Calculated properties

A15 Cr3Si, -2% (111) biaxial strain by HSE06 hybrid DFT → volume 10.7 Å³/atom [measured: unstrained Cr3Si (Pm-3n): volume = 11.81 Å³/atom (diffraction)]
Co2V [Immm, orthorhombic] by PET-OMat-S (machine-learned potential) → formation energy -0.07 eV/atom
CoHfZn [Cmcm, orthorhombic] by DFT (PBEsol) → density of states within about 0.2 eV of the Fermi level 0.534 states/eV per atom, shear modulus (Hill average) 76.65 GPa, Young's modulus (Hill average) 199.0 GPa, Poisson's ratio (Hill average) 0.298, longitudinal speed of sound in a polycrystal 4.813 km/s, transverse speed of sound in a polycrystal 2.582 km/s
HfNb8Ti [Cmmm, orthorhombic], +1.5% (010) biaxial strain by DFT (PBEsol) → longest distance from Nb to its first shell of neighbours 3.353 Å, strain normal to the (010) plane -2.180 %
Al2AsIn3Sb4 [R3m, rhombohedral], -2% (10-10) biaxial strain by r2SCAN meta-GGA (remark: without LO-TO splitting) → highest zone-center phonon 363 cm-1
AgF4Rh [Cmmm, orthorhombic] by SevenNet-l3i5+D3(BJ) (machine-learned potential) → volume 15.1 Å³/atom
BaLa3 [P4/mmm, tetragonal] by BEEF-vdW → formation energy 0.08 eV/atom
Sn3SiGe4 [Cm], at 2 GPa by PET-OMAD-S (machine-learned potential) → volume 25.8 Å³/atom
A15 Mo3Sn [Pm-3n], -1.6% biaxial strain in the (110) plane by HSE06 hybrid DFT → lowest optical phonon at the zone centre (negative if imaginary) 108.2 cm⁻¹
Pb4S3Te [Amm2, orthorhombic] by TPSS → calculated smallest direct gap 0.498 eV
As4Ge2MgZn [Pc, monoclinic] by PET-OMat-S (machine-learned potential) → lowest optical phonon at the zone centre (negative if imaginary) 48.02 cm⁻¹
Ag4As2Sr [R-3m, rhombohedral] by HISS → calculated band gap 0.00 eV